{"formula": "Al2CuPd", "sg": "Fm-3m", "case": "(110) surface plane, 12.7 Å film", "xc": "DFT (r2SCAN)", "E_surf [J m⁻²]": 1.23}
{"formula": "ZnPd2Mg", "sg": "P4/mmm", "case": "Pd_{Mg}^0 defect, 32-atom cell", "xc": "DFT (PBEsol)", "density of electronic states g(E) within roughly 0.4 eV on either side of the Fermi level [states/eV per atom]": 0.249}
{"formula": "VNaCs2O4", "sg": "P21/m", "experiment": "volume 20.14 Å³/atom (diffraction)", "xc": "hybrid DFT (HSE06)", "mean atomic volume [Å³ per atom]": 19.7}
{"formula": "AlMn2Si", "sg": "I4/mmm", "xc": "DFT (PBEsol)", "heat of formation [eV per atom]": -0.32}
{"formula": "AlZnY2", "sg": "Fm-3m", "case": "Ga_{Zn} defect, 1 in 8", "xc": "DFT (PBEsol)", "density of electronic states g(E) within roughly 0.4 eV on either side of the Fermi level [states/eV per atom]": 0.635}
{"formula": "NaMnCl3 (sodium manganese trichloride)", "sg": "R-3", "xc": "r²SCAN+rVV10", "highest spin moment of any atom [Bohr magnetons]": 4.584}
{"formula": "PbPdLa", "sg": "P31m", "case": "Mg_{Pb} defect, 1 in 9", "xc": "hybrid DFT (HSE06)", "remark": "doubtful: it includes the strain energy of another functional's geometry", "energy of substitution [eV]": 0.52}
{"formula": "Ta2NbMoB4", "sg": "Amm2", "case": "neutral B vacancy (site 1 of 3), 24-atom cell", "xc": "WC", "density of electronic states g(E) within roughly 0.4 eV on either side of the Fermi level [states/eV per atom]": 0.282}
{"formula": "Al4GaCu7", "sg": "P-1", "case": "(001) surface plane, 19.0 Å film", "xc": "hybrid DFT (HSE06)", "remark": "doubtful: it includes the strain energy of another functional's geometry", "E_surf [J m⁻²]": 1.05}
{"formula": "Al3NiCo4", "sg": "R3m", "case": "(11-20) surface plane, 5.2 Å film", "xc": "DFT (r2SCAN)", "net magnetic moment μ [μB/atom]": 0.94}
{"formula": "BiCu3S4", "sg": "Pmn21", "case": "Sb_{Bi} defect, 1 in 4", "xc": "hybrid DFT (HSE06)", "density of electronic states g(E) within roughly 0.4 eV on either side of the Fermi level [states/eV per atom]": 0.404}
{"formula": "MoZrN", "sg": "P4/nmm", "xc": "DFT (r2SCAN)", "unit cell dimension a [angstrom]": 3.214, "cell parameter along the c axis [angstrom]": 7.819, "theoretical density [g/cm3]": 8.275, "average nearest-neighbor distance [angstrom]": 2.227, "shortest interatomic contact [angstrom]": 2.201}
{"formula": "SnLa6P2Se3", "sg": "P-1", "case": "Te_{Se} defect (site 1 of 2), 1 in 9", "xc": "r²SCAN+SOC", "remark": "doubtful: it includes the strain energy of another functional's geometry", "energy of substitution [eV]": 1.05}
{"formula": "Zr3VTe8", "sg": "R-3m", "xc": "rVV10", "lowest zone-centre optic mode frequency (negative when imaginary) [1/cm]": 55.65}
{"formula": "Hf2ZrTiS8", "sg": "P3m1", "case": "neutral S vacancy (site 8 of 8), 36-atom cell", "xc": "r²SCAN-L", "remark": "doubtful: the moment doesn't fit the electron count, so bands are partly filled on this k-mesh", "cell spin magnetic moment [Bohr magnetons]": 1.579, "highest spin moment of any atom [Bohr magnetons]": 0.268}
{"formula": "Ti3CN2", "sg": "Cmcm", "case": "(110) surface plane, 8.0 Å film", "xc": "hybrid DFT (HSE06)", "density of electronic states g(E) within roughly 0.2 eV on either side of the Fermi level [states/eV per atom]": 0.195}
{"formula": "KInS", "sg": "Cmcm", "case": "(001) surface, 6.0 Å film", "xc": "r²SCAN+rVV10", "calculated minimum direct band gap [eV]": 1.882}
{"formula": "α-cristobalite silica", "case": "Pd_{Si} defect, 1 in 8", "xc": "hybrid DFT (HSE06)", "energy of substitution [eV]": 11.09}
{"formula": "TlSe-type GaInTe2", "sg": "I4/mcm", "case": "Sn_{In} defect, 1 in 8", "xc": "DFT (r2SCAN)", "remark": "doubtful: the cell's symmetry or starting geometry may have kept it from a lower structure", "energy of substitution [eV]": 0.90}
{"formula": "SnGeO4", "sg": "Cmmm", "xc": "DFT (r2SCAN)", "unit cell dimension a [angstrom]": 6.428, "b [angstrom]": 6.544, "cell parameter along the c axis [angstrom]": 3.043}
{"formula": "RhTa", "sg": "Pmma", "case": "(100) surface plane, 20.4 Å film", "xc": "hybrid DFT (HSE06)", "remark": "doubtful: it includes the strain energy of another functional's geometry", "E_surf [J m⁻²]": 2.37}
{"formula": "AlVF5", "sg": "Immm", "xc": "HSEsol", "highest spin moment of any atom [Bohr magnetons]": 2.416}
{"formula": "BiIn2Se", "sg": "Fddd", "xc": "DFT (r2SCAN)", "mean atomic volume [Å³ per atom]": 27.9}
{"formula": "TaW2Mo5", "sg": "I4/mmm", "case": "Zr substituting for W, 1 in 8", "xc": "HISS", "density of electronic states g(E) within roughly 0.4 eV on either side of the Fermi level [states/eV per atom]": 0.360}
{"formula": "Pb4Se3Te", "sg": "P4/mmm", "case": "(110) surface plane, 12.4 Å film", "xc": "DFT (r2SCAN)", "valence band maximum below the vacuum level [eV]": 4.59}
{"formula": "Bi2In3Sr2", "sg": "C2/m", "case": "(100) surface plane, 11.2 Å film", "xc": "TM", "calculated band gap Eg [eV]": 0.00}
{"formula": "CaCu4Zn4", "case": "(101) film, about 11 Å thick (on the ordered crystal's own axes), with Li for the outermost Cu", "xc": "hybrid DFT (HSE06)", "calculated band gap Eg [eV]": 0.00}
{"formula": "Cu3Co2Ti3", "sg": "P-62m", "case": "(10-10) surface plane, 5.6 Å film", "xc": "hybrid DFT (HSE06)", "calculated band gap Eg [eV]": 0.00}
{"formula": "Ti2HfCN2", "sg": "P-3m1", "case": "S substituting for N (site 3 of 3), 1 in 16", "xc": "HISS", "density of electronic states g(E) within roughly 0.4 eV on either side of the Fermi level [states/eV per atom]": 0.262}
{"formula": "Rb4Au2SbBi", "sg": "Amm2", "xc": "DFT (r2SCAN)", "unit cell dimension a [angstrom]": 7.027, "b [angstrom]": 11.14, "cell parameter along the c axis [angstrom]": 7.944}
{"formula": "monoclinic arsenic tritelluride", "case": "Na_{As} defect (3-fold site), 1 in 12", "xc": "MS0", "calculated HOMO-LUMO energy gap ΔEHL [eV]": 0.000}
{"formula": "VOF2", "sg": "Pnn2", "case": "Mn substituting for V, 1 in 8", "xc": "DFT (PBEsol)", "energy of substitution [eV]": 2.45}